Simulation summary

compound	space group	measured	functional	remark	result
orthorhombic La₃CoSi₂	Pnma	-	DFT-r2SCAN	the magnetic order is undecided	maximum on-site magnetic moment 1.10 μB; saturation magnetisation μ_0M_s 0.00 T; magnitude of the spin polarization at the Fermi level 0.00 %; FM stabilisation energy against the most favourable competing order -2 meV per magnetic atom
CrB-type MnB	-	saturation moment per atom = 0.77 μB (10 K, vibrating-sample magnetometry)	DFT-r2SCAN	-	maximum on-site magnetic moment 2.16 μB; saturation magnetisation μ_0M_s 1.46 T; magnitude of the spin polarization at the Fermi level 8 %; FM stabilisation energy against the most favourable competing order 5 meV per magnetic atom
rhombohedral Bi₂FeGaO₆	R3	-	DFT-r2SCAN	-	maximum on-site magnetic moment 3.83 μB; saturation magnetisation μ_0M_s 0.00 T; FM stabilisation energy against the most favourable competing order -24 meV per magnetic atom
SrLaMnSbO6	Pc	-	DFT-HSE06	-	maximum on-site magnetic moment 4.23 μB; saturation magnetisation μ_0M_s 0.00 T; FM stabilisation energy against the most favourable competing order -11 meV per magnetic atom